DFT results

ordered GeS$_{0.2}$Se$_{0.6}$Te$_{0.2}$ [R3m, #160] (under biaxial strain of -0.5% in the (0001) plane) was studied in LDA (remark: doubtful: it relaxed to a cell whose proportions differ from the given one's by over 8%), where its atomic volume equals 22 Å3/atom.

BeO [P42/mnm] (+1.2% biaxial strain in the (100) plane) was studied in Tersoff (force field), where its atomic volume equals 8 Å3/atom. When unstrained BeO (P42/mnm) is measured, the volume is 6.97 Å³/atom (diffraction).

Mg2Si [Fm-3m] (-1.2% uniaxial strain along [001]) was studied in WC, where its atomic volume equals 21 Å3/atom. Experimentally, unstrained Mg2Si (Fm-3m) has a volume of 21.34 Å³/atom (diffraction).

YTiNb$_2$Ge$_2$ [P4mm, #99] (with the lattice vectors of YScNb$_2$Ge$_2$) was studied in r2SCAN, where its out-of-plane (c-axis) ρλ product equals 23.88 10⁻¹⁶ Ω m².

Within r2SCAN, CaYSeS [R3m, #160] (+1.2% [0001]/[1$\bar{1}$00] shear strain) is found to have a density of electronic states g(E) within roughly 0.2 eV on either side of the Fermi level of 0.349 states/eV per atom, an average Fermi velocity of 6.260 10⁵ m/s, an E$_{strained}$ − E$_{unstrained}$ of 0.648 meV atom⁻¹ and a tangential stress of 0.745 GPa.

palladium silicide [I4/mmm, #139] was studied in PBEsol, where its ΔH$_f$ equals -0.6 eV per atom. Experiment gives Pd2Si (P-62m) a formation enthalpy of -240 kJ/mol (298 K).

Mg3ZnSe4 [R-3m] (at 2.5 GPa) was studied in r2SCAN, where its relative change in volume ΔV/V$_0$ equals -3.253 %.

InAl$_2$NAs$_2$ [Immm, #71] was studied in LDA, where its ΔH$_f$ equals -0.2 eV per atom.

Within LDA, GaAl$_2$B$_2$As$_5$ [Imm2, #44] is found to have an atomic volume of 18 Å3/atom.

Within LDA, MgPtSi [F$\bar{4}$3m, #216] (remark: without LO-TO splitting) is found to have a maximum zone-center phonon frequency (no LO-TO splitting) of 314 1/cm.

Sr$_2$InO$_4$ [I4/mmm, #139] was studied in SevenNet-0 (machine-learned potential) (remark: without LO-TO splitting), where its maximum zone-center phonon frequency (no LO-TO splitting) equals 594 1/cm.

MgNb$_2$Ni$_3$ [P4/mmm, #123] (under biaxial strain of -0.8% in the (001) plane) was studied in HSE06, where its atomic volume equals 14 Å3/atom.

Li4ZnN2 [R-3m] was studied in r2SCAN, where its effective mass of electrons equals 0.62 m₀.

Within PBEsol, LaPtNiAl [R3m, #160] is found to have a ΔH$_f$ of -0.8 eV per atom.

Within r2SCAN, LiTcF6 [Fm-3m] is found to have a lowest optical-branch frequency at the BZ center (negative for an imaginary mode) of -29.90 1/cm.

NaCO3 [R-3c] was studied in SevenNet-l3i5 (machine-learned potential), where its atomic volume equals 13 Å3/atom.

Within optB88-vdW, In$_2$ZrF$_6$ [P$\bar{3}$m1, #164] (under biaxial strain of -3.6% in the (0001) plane) is found to have a lowest optical-branch frequency at the BZ center (negative for an imaginary mode) of 34.68 1/cm.

Within r2SCAN, ZnO [F-43m] (+2.4% uniaxial strain along [001], other dimensions held) is found to have a lowest optical-branch frequency at the BZ center (negative for an imaginary mode) of 367.4 1/cm.

HfZrZn2 [P4mm] was studied in r2SCAN, where its electrical resistivity at 300 K equals 42 μΩ cm.

Within HSE06+D3, In2TeS4 [C2/m] (remark: without LO-TO splitting) is found to have a maximum zone-center phonon frequency (no LO-TO splitting) of 360 1/cm.

Within PBEsol, CaPdSi [P4/nmm, #129] is found to have an electrical resistivity at 300 K of 29 μΩ cm.

Cr$_2$Co [Fd$\bar{3}$m, #227] (under biaxial strain of -1% in the (111) plane) was studied in r2SCAN (remark: without LO-TO splitting), where its maximum zone-center phonon frequency (no LO-TO splitting) equals 321 1/cm.

α-magnesium sesquicarbide was studied in DSH, where its calculated lowest direct bandgap equals 4.061 eV.

Within LDA, YAlIn$_2$F$_8$ [P$\bar{1}$, #2] (remark: doubtful) is found to have a directionally averaged hole effective mass (harmonic mean) of 0.987 m₀.

PtAl$_4$ [R$\bar{3}$m, #166] was studied in PBEsol, where its bulk modulus K equals 107 GPa.

Within WC, Ag$_3$Sb [Pmmn, #59] is found to have a density of electronic states g(E) within roughly 0.4 eV on either side of the Fermi level of 0.253 states/eV per atom.

Within HSE06, CsZn4BiAs2 [P4/mmm] (+2% uniaxial strain along [001]) is found to have an atomic volume of 26 Å3/atom.

Within r2SCAN+D3(BJ), HgGa$_4$P$_4$Se [R3m, #160] is found to have a ΔH$_f$ of -0.4 eV per atom.

Within r2SCAN, cubic perovskite BaNbO$_3$ is found to have a ΔH$_f$ of -3.1 eV per atom.

TiPt4Al3 [I4/mmm] was studied in PBEsol, where its ΔH$_f$ equals -0.9 eV per atom.

Within rev-vdW-DF2, Y2CuAl3 [P3m1] is found to have a density of electronic states g(E) within roughly 0.2 eV on either side of the Fermi level of 0.469 states/eV per atom.

Within HSE06, Pd$_3$Se$_2$ [R32, #155] (P = 2.5 GPa) (remark: without LO-TO splitting) is found to have a maximum zone-center phonon frequency (no LO-TO splitting) of 229 1/cm.